When an isolated sheet of MgSc2Br6 in C2/m, no. 12 (thickness 1 layer) is calculated with rVV10, the work function Φ is 3.85 eV.
When Mg4Y5Zn in P4/mmm, no. 123 is calculated with HSE06, the formation energy is -0.19 eV/atom.
When CoCu2Al4 in C2/m, no. 12 is calculated with HSE06, the calculated bandgap energy is 0.00 eV.
We ran rev-vdW-DF2 on a thin film exposing the (101) face of Sc3Ru2Pt (~12 Å slab cut parallel to the {310} planes of the cubic parent structure) and found that its DOS near EF (about ±0.2 eV) is 0.489 states/eV per atom.
Experiment gives undoped Bi4Si3O12 (I-43d) an optical gap of 4.35 eV (single crystal, transmission cut-off wavelength). We ran revM11 on a rhenium atom occupying a silicon lattice site (ReSi) in eulytine (Bi4Si3O12) (1 of 6 replaced) (remark: doubtful) and found that its calculated largest energy gap near the Fermi level is 7.524 eV.
When a hafnium atom occupying a titanium lattice site (HfTi) (site 2 of 2) in TiTaRu2 in Cmmm, no. 65 (1 of 6 replaced) is calculated with SCAN+rVV10, the DOS near EF (about ±0.4 eV) is 0.998 states/eV per atom.
We ran MACE-MPA-0 (machine-learned potential) on Al3PAs2 in C2, no. 5 and found that its cell volume per atom is 22.4 Å^3/atom.
When a selenium atom occupying a bromine lattice site (SeBr) (site 2 of 2) in Rb2TaF2Br4 in C2/m, no. 12 (1 of 16 replaced) is calculated with r2SCAN, the DOS near EF (about ±0.4 eV) is 0.253 states/eV per atom.